Calculated properties

| compound | symmetry | system | expt. | theory | remark | cell volume per atom [Å3/atom] |
|---|---|---|---|---|---|---|
| ScMn5 | F-43m | - | - | r²SCAN-L | not the ground state; doubtful | 16.6 |
| CaO | P63/mmc | (0001)-plane biaxial strain: +0.75% | unstrained CaO (Fm-3m): volume 13.94 Å³/atom (298 K, diffraction) | PBEsol | - | 13.7 |
| RbLi2InBr4Cl2 | P-1 | - | - | PET-MAD-S 1.6 (machine-learned potential) | - | 30.9 |
| BaAl | Pm-3m | - | - | SCAN | - | 35.8 |
| Ti4Ni4In2BiSb | I-4 | -0.5% biaxial strain in the (001) plane | - | PBEsol | - | 17.0 |
| InS | R3m | - | InS (Pnnm): volume 23.29 Å³/atom (diffraction) | r²SCAN+D4 | - | 26.6 |
| K4CdAs2 | R-3m | at p = 2 GPa | K4CdAs2 (R-3m) at ambient pressure: volume 38.42 Å³/atom (diffraction) | PBEsol | - | 33.8 |
| InB2AlN4 | I-4 | - | - | PBEsol | - | 8.8 |